Computed values

(311) Ni surface, 11.4 Å film
functional: DFT-LDA
WF: 5.1 eV
experiment: Ni (Fm-3m): work function = 5 eV (approximate value, photoelectric)

AuAlSe2 (Pmn21), atomically thin sheet, 3 layers
functional: PBE+D3(BJ)
calculated E_g: 0.5 eV

gray As
functional: r2SCAN meta-GGA
calculated E_gap (HOMO-LUMO): 0.000 eV

KS (P-62m), neutral vacancy on the sulfur sublattice (V_S) (site 2 of 2), 36-atom cell
functional: DFT (PBE)
mean radial displacement of the defect's first coordination shell (positive outward): -0.180 Å
largest displacement magnitude among host-lattice atoms: 0.198 Å

Bi2Te3 (R-3m), atomically thin sheet, 3 layers
functional: vdW-DF-cx
ionization potential (IP): 5.0 eV
experiment: Bi2Te3 (R-3m): ionisation energy = 5.3 eV (photoemission threshold)

ordered PdSi0.5Ge0.5 (Pmc21)
functional: DFT (PBE)
remark: doubtful: it includes the strain energy of another functional's geometry
formation energy: -0.5 eV atom⁻¹

(11-20) ordered Mg0.5Zn0.5O surface (R3m), 9.8 Å film
functional: WC
calculated minimum direct band gap: 1.893 eV
experiment: Mg0.5Zn0.5O (alloy, P63mc): band gap = 4.5 eV (film)

MgO (F-43m), (110) surface, 6.5 Å film
functional: AM05
ionization potential (IP): 5.3 eV
experiment: MgO (Fm-3m): ionisation energy = 6.7 eV (MIES)